| crystal | space group | system | functional | remark | result | measured |
|---|---|---|---|---|---|---|
| ScVO3 | Pnma | +1% uniaxial strain along [010] | CHGNet 0.3.0 (machine-learned potential) | - | volume 10.8 Å³/atom | - |
| Nb5Ir | C2/m | - | HSE06 hybrid DFT | - | calculated band gap 0.00 eV | - |
| SnV2S4Se2 | No. 156 | - | PBEsol+DMFT | - | calculated band gap 0.00 eV | - |
| Nb2WV2 | No. 166 | on the lattice of V2WMn2 | r2SCAN meta-GGA | - | elastic constant C33 519.8 GPa; elastic constant C44 95.48 GPa; Poisson's ratio (Hill average) 0.427; longitudinal speed of sound in a polycrystal 6.469 km/s; transverse speed of sound in a polycrystal 2.308 km/s; elastic Debye temperature 335.8 K | - |
| SiF4 | No. 15 | -1% biaxial strain in the (001) plane | rVV10 | - | volume 13.7 Å³/atom | unstrained SiF4 (I-43m): volume 15.83 Å³/atom (diffraction) |
| Ge-III | - | - | DFT (PBEsol) | - | volume 20.4 Å³/atom | volume 20.45 Å³/atom (diffraction) |
| MgSbS2I | No. 12 | on the lattice of MgSbSe2I | HSE06 hybrid DFT | - | mean distance to the nearest neighbour 2.593 Å; mean distance from the S site to its first shell of neighbours 2.818 Å | - |
| ordered Mg0.5Zn0.5O | No. 122 | -0.75% biaxial strain in the (001) plane | rigid-ion Morse (force field) | - | energy relative to the unstrained cell 0.298 meV/atom; mean in-plane stress, positive in tension -0.547 GPa | - |
| ordered VS0.5Se1.5 | No. 31 | +3% biaxial strain in the (001) plane, other dimensions held | r²SCAN+rVV10 | - | spin polarisation near the Fermi level 77.65 %; largest spin moment on one atom 1.362 μB; energy relative to the unstrained cell 15.16 meV/atom; mean in-plane stress, positive in tension 3.801 GPa | - |
| GaAs | Cmcm | - | HSE06 hybrid DFT | doubtful: it includes the strain energy of another functional's geometry | formation energy -0.06 eV/atom | GaAs (F-43m): formation enthalpy -17 kcal/mol (298 K) |
| MgZn4S3Se2 | Imm2 | - | PET-OMat-S (machine-learned potential) | - | lowest optical phonon at the zone centre (negative if imaginary) 49.85 cm⁻¹ | - |
| SnNb | No. 139 | - | DFT (PBEsol) | - | density of states within about 0.2 eV of the Fermi level 0.744 states/eV per atom; mean Fermi velocity 3.628 10⁵ m/s | - |
| HfTi2Te6 | P-31m | +2.4% biaxial strain in the (0001) plane | rev-vdW-DF2 | doubtful: the average over energy may be far from the value at the Fermi level itself, and can even change the other way | density of states within about 0.2 eV of the Fermi level 0.500 states/eV per atom | - |
| NaSbF6 | No. 225 | - | DFT (PBEsol) | - | static dielectric constant 3.4 | - |
| InSrBa2O | No. 123 | - | HSEsol | - | bulk modulus 38 GPa | - |
| ordered ScHf0.5Zr1.5Zn3 | No. 107 | -2% biaxial strain in the (001) plane | HISS | - | calculated band gap 0.00 eV | - |
| SnLa2SrO6 | No. 146 | +1% biaxial strain in the (0001) plane | r2SCAN meta-GGA | - | volume 15.9 Å³/atom | - |
| Pb2LiNaS3 | No. 8 | - | DFT (PBEsol) | - | lattice constant a 13.73 Å; lattice constant b 4.187 Å; lattice constant c 6.765 Å; density 5.021 g/cm³; mean distance to the nearest neighbour 2.563 Å; β of the conventional cell 113.2 ° | - |
| C10H10F6IN2P | C2/m | - | DFT-LDA | doubtful: it includes the strain energy of another functional's geometry | formation energy -0.77 eV/atom | - |
| Cu7Pt2 | No. 71 | - | MACE-MPA-0 (machine-learned potential) | without LO-TO splitting | highest zone-center phonon 219 cm-1 | - |
| wurtzite HgS | P63mc | - | SOGGA | - | elastic constant C44 13.06 GPa; Poisson's ratio (Hill average) 0.384; longitudinal speed of sound in a polycrystal 3.280 km/s; transverse speed of sound in a polycrystal 1.423 km/s; elastic Debye temperature 163.2 K | HgS (cinnabar, P3121): longitudinal speed of sound 2.4 km/s, transverse speed of sound 1.27 km/s; HgS (phase not stated): Debye temperature 152 K (calorimetric, extrapolated to 0 K) |
| MgSbSe2I | C2/m | - | HSE06 hybrid DFT | - | calculated smallest direct gap 1.943 eV | - |
| Mn2PbCl6 | No. 162 | +2% uniaxial strain along [0001], other dimensions held | DFT-LDA | - | magnetic moment 1.11 μB/atom | - |
| Ni4Ti3Ge4 | No. 71 | at 6 GPa | r2SCAN meta-GGA | - | volume 13.3 Å³/atom | - |
| Li2AgAsSeS3 | Cm | -1.2% biaxial strain in the (100) plane | HSE06 hybrid DFT | - | volume 21.4 Å³/atom | - |
| GaMgBSe2STe | No. 1 | - | HSE06 hybrid DFT | - | density 4.187 g/cm³; mean distance to the nearest neighbour 2.145 Å; lattice constant a 5.789 Å; lattice constant b 6.044 Å; lattice constant c 6.229 Å; mean distance from the B site to its 4 nearest neighbours 2.081 Å | - |
| Hf2Pt3Cu3 | Pmmm | at 4.5 GPa | r2SCAN meta-GGA | - | lattice constant a 3.936 Å; lattice constant b 3.981 Å; lattice constant c 7.604 Å; density 15.79 g/cm³; mean distance to the nearest neighbour 2.730 Å; shortest distance from Pt to its first shell of neighbours 2.730 Å | - |
| F | No. 217 | - | PET-OMat-S+D3(BJ) (machine-learned potential) | - | volume 20.8 Å³/atom | - |
| CrMnB4 | No. 191 | - | optB86b-vdW | - | density of states within about 0.4 eV of the Fermi level 0.567 states/eV per atom; spin polarisation near the Fermi level 28.59 %; largest spin moment on one atom 1.708 μB | - |
| ordered Sn0.5Ge0.5InP2 | No. 42 | -3% biaxial strain in the (001) plane | DFT (PBEsol) | - | density of states within about 0.2 eV of the Fermi level 0.154 states/eV per atom; energy relative to the unstrained cell 12.68 meV/atom; mean in-plane stress, positive in tension -2.858 GPa | - |
| AgSc5S8 | No. 216 | -0.5% biaxial strain in the (111) plane | DFT (PBEsol) | - | calculated band gap 1.27 eV | - |
| Ge3Si6C5 | No. 160 | at 2 GPa | rev-vdW-DF2 | - | density of states within about 0.4 eV of the Fermi level 0.262 states/eV per atom | - |